DFT results

Task: estimate the HSE result for K3RbCl8F4 [I4/mmm].
Answer: D_calc 2.250 g/cm³, nearest-neighbor distance averaged over all atoms 2.312 Å, length of lattice vector a 7.678 Å, unit-cell edge length c 14.08 Å, mean bond length at the Rb site for 4-fold coordination 2.783 Å and mean bond length at the K site for 4-fold coordination 2.692 Å

Task: estimate the HSE result for Ti3In [Fm-3m].
Answer: density of electronic states g(E) within roughly 0.4 eV on either side of the Fermi level 0.559 states/eV per atom, spin polarisation in the vicinity of the Fermi level -15.77 % and highest spin magnetic moment among all atomic sites 1.744 μ_B

Q: What does EV93 give for a (11-20)-oriented CsYMnBr6 surface [P312] (slab thickness = 10.5 Å)?
A: The total magnetic moment per atom is 0.56 μB per atom.

Q: What does HSE give for Li3TaNb2Co3Al3 [Cc] (remark: doubtful: the cell isn't fully relaxed)?
A: The theoretical electronic band gap is 0.52 eV.

Task: estimate the rMS-RPBEl result for a (100) thin film of Ta4W (approximately 7 Å thick, {210} in cubic notation, with vanadium replacing the outermost tantalum).
Answer: electron work function 3.88 eV

Q: What does SevenNet-0 (machine-learned potential) give for ScNiAlN [P4/nmm] (remark: doubtful: it relaxed to a cell whose proportions differ from the given one's by over 8%)?
A: The volume is 13.1 Å^3/atom.

Q: What does r²SCAN give for AgSn2As3 [Cc]?
A: The E_form is -0.05 eV atom⁻¹.

Q: What does r²SCAN give for a (010)-oriented Cd5SSeTe3 surface [Cm] (slab thickness = 6.7 Å)?
A: The ionisation energy is 5.70 eV.

Q: What does BEEF-vdW give for a (001)-oriented AuSn3Sb surface [P21/c] (slab thickness = 11.9 Å)?
A: The electron work function is 4.32 eV.

Task: estimate the r²SCAN result for a neutral vacancy on the Mo sublattice (V_Mo) in TlAlMo2O8 [P-3m1] (36-atom host supercell).
Answer: total spin moment per cell 6 μ_B and highest spin magnetic moment among all atomic sites 1.850 μ_B

Task: estimate the r²SCAN result for ZrTi3Au4 [P4mm].
Answer: length of lattice vector a 4.790 Å and unit-cell edge length c 6.150 Å

Q: What does HSE06+D3 give for an ultrathin sheet of Zr2TiS6 [C2/m] (1L)?
A: The ionisation energy is 6.82 eV.

Task: estimate the GGA-PBEsol result for a (100)-oriented ZrTiAg surface [P4/nmm] (slab thickness = 10.4 Å).
Answer: surface formation energy 1.90 J/m²

Task: estimate the BEEF-vdW result for a Ni atom occupying a Pd lattice site (Ni_Pd) (site 1 of 7) in Pd13Au3 [Amm2] (substituted fraction x = 1/26).
Answer: density of electronic states g(E) within roughly 0.4 eV on either side of the Fermi level 1.429 states/eV per atom and highest spin magnetic moment among all atomic sites 0.969 μ_B

Q: What does GGA-PBEsol give for In4BN2As3 [Cm]?
A: The length of lattice vector a is 6.530 Å, the length of lattice vector b is 3.761 Å, the unit-cell edge length c is 16.28 Å, the D_calc is 6.058 g/cm³, the nearest-neighbor distance averaged over all atoms is 2.174 Å and the nearest-neighbor distance averaged over In atoms is 2.304 Å.

Task: estimate the r²SCAN result for In substituting for Mg in Mg2YPd5 [I4/mmm] (1 in 8).
Answer: length of lattice vector a 4.203 Å, unit-cell edge length c 15.01 Å, average of the 12 shortest interatomic distances from the doping site 2.824 Å and atomic volume change ΔΩ/Ω0 0.756 %

Task: estimate the OFR2 result for a Ga atom occupying an Al lattice site (Ga_Al) in TiAlN2 [I-42d] (substituted fraction x = 1/8).
Answer: density of electronic states g(E) within roughly 0.4 eV on either side of the Fermi level 0.528 states/eV per atom

Task: estimate the r²SCAN result for Mg substituting for Ga (site 1 of 4) in Ga4N2PAs [Pm] (1 in 16).
Answer: length of lattice vector a 6.000 Å, length of lattice vector b 3.516 Å, unit-cell edge length c 6.102 Å, ⟨dNN⟩ at the dopant site 1.984 Å and atomic volume change ΔΩ/Ω0 -0.270 %

Task: estimate the DD-PBE0 result for beta-TeO3.
Answer: theoretical widest DOS gap near the Fermi level EF 3.311 eV and theoretical ε(lowest unoccupied) − ε(highest occupied) 3.311 eV
Measurements on it find a band gap of 3.25 eV (VF3-type rhombohedral (phase I, beta-TeO3), powder).

Task: estimate the PET-OMat-S (machine-learned potential) result for TiRhCoSn [F-43m] (remark: not the ground state).
Answer: E_form -0.51 eV atom⁻¹

Task: estimate the r²SCAN result for a neutral Li interstitial in MgPb2SnTe4 [P2/m] (32-atom cell).
Answer: largest atomic shift in the host crystal 0.350 Å

Q: What does r²SCAN give for a (010)-oriented Cd4HgS4Se surface [Cm] (slab thickness = 8.3 Å)?
A: The ionisation energy is 6.11 eV.

Q: What does GGA-PBEsol give for the (11-20) surface of Mg4Au3Cu [R-3m] (4.6 Å film) (remark: doubtful)?
A: The density of electronic states g(E) within roughly 0.2 eV on either side of the Fermi level is 0.422 states/eV per atom.

Task: estimate the PET-OMat-S (machine-learned potential) result for Rb5TlCl2Br4 [Cm].
Answer: bulk modulus B 13 GPa

Q: What does GGA-PBEsol give for a (10-10)-oriented Y2ZrRh3 surface [P-3m1] (slab thickness = 8.2 Å)?
A: The electron work function is 3.04 eV.

Task: estimate the HSE result for the (100) surface of La3IrPt2 [C2/m] (13.7 Å film).
Answer: electron work function 3.08 eV

Task: estimate the PET-OMat-S (machine-learned potential) result for a neutral vacancy on the Rh sublattice (V_Rh) in CrFe4Rh [F-43m] (24-atom simulation cell, with respect to the elemental phases).
Answer: formation energy E_f 2.90 eV

Task: estimate the HSE result for a (111)-oriented BaBi3 surface [Pm-3m] (slab thickness = 11.7 Å).
Answer: theoretical electronic band gap 0.00 eV

Task: estimate the MS-PBEl result for the (110) surface of LaYAgAl [F-43m] (7.8 Å film) (remark: doubtful).
Answer: density of electronic states g(E) within roughly 0.2 eV on either side of the Fermi level 0.840 states/eV per atom

Task: estimate the PBE0 result for ilmenite-type ZnGeO3 [R-3].
Answer: theoretical widest DOS gap near the Fermi level EF 5.178 eV and theoretical ε(lowest unoccupied) − ε(highest occupied) 5.178 eV

Task: estimate the HSE result for PdGaO2 [R-3m] (remark: doubtful: it includes the strain energy of another functional's geometry).
Answer: E_form -1.36 eV atom⁻¹

Task: estimate the r²SCAN+D3(BJ) result for Po6Bi5AsSe3 [Cm].
Answer: mean bond length at the As site for 6-fold coordination 3.018 Å and mean bond length at the Bi site for 6-fold coordination 3.097 Å